Computed values

## SnH3Cl (Cmc2_1, no. 36), at 1 GPa
HSE06+D3 results
calculated bandgap energy: 5.59 eV

## Mo2Cr3Fe (R-3m)
DFT (PBEsol) results
average volume per atom: 12.4 Å³ per atom

## Fe3Ni2 (P4/mmm)
SCAN+rVV10 results
magnetization M: 1.92 μ_B/atom
lab value: Fe0.6Ni0.4 (alloy, Fm-3m): saturation moment per atom = 1.8 μB (experimental value quoted from Swartzendruber et al.)

## Mg3Pb3Se2Te4 (Cm, no. 8)
DFT (PBEsol) results
direction-averaged hole mass m_h (harmonic mean): 0.427 m0

## W2HfN3 (P2_1/m, no. 11)
DFT (r2SCAN) results
remark: without LO-TO splitting
ω_max(Γ): 676 1/cm

## PdRb2S2 (Cmc2_1, no. 36)
DFT (r2SCAN) results
minimum optical phonon frequency ω_min at the Γ point (imaginary modes negative): 16.57 1/cm

## cobalt digermanide (C2/m, no. 12), +1% biaxial strain in the (001) plane
HISS results
calculated bandgap energy: 0.00 eV
lab value: unstrained CoGe2 (phase not stated): band gap = 0 eV (metallic, no gap)

## BAl6P2As5 (Imm2, no. 44), +1% biaxial strain in the (001) plane, other dimensions held
DFT (r2SCAN) results
avg. NN distance r_NN: 2.383 Å
shortest bond length from Al to its first coordination sphere: 2.381 Å
first-shell Al bond distance (max.): 2.448 Å

## SeTe (C2/m), +2% biaxial strain in the (001) plane, other dimensions held
MN12-SX results
calculated bandgap energy: 0.00 eV
lab value: unstrained Se0.5Te0.5 (alloy, P3121): optical gap = 0.75 eV (approximate, nominal composition, optical absorption)

## Ir13Mn3 (Amm2, no. 38)
PET-OMat-S (machine-learned potential) results
remark: not the ground state; without LO-TO splitting
ω_max(Γ): 221 1/cm

## TaSe2 (P42/mnm)
TASK results
density of states N(E) averaged over approximately E_F ± 0.2 eV: 0.456 states/eV per atom

## VSr3N3 (Cmcm, no. 63)
BLYP results
effective mass of electrons: 1.04 m0

## Be3Hg2SSe4 (R3m, no. 160)
hybrid DFT (HSE06) results
average volume per atom: 21.0 Å³ per atom

## Sc4La2As2S (Cm, no. 8)
WC results
calculated bandgap energy: 0.00 eV

## InFe (P6/mmm, no. 191), spins parallel
DFT (r2SCAN) results
magnetization M: 1.18 μ_B/atom

## Zr3S4Te2 (C2/m)
optB88-vdW results
average volume per atom: 27.0 Å³ per atom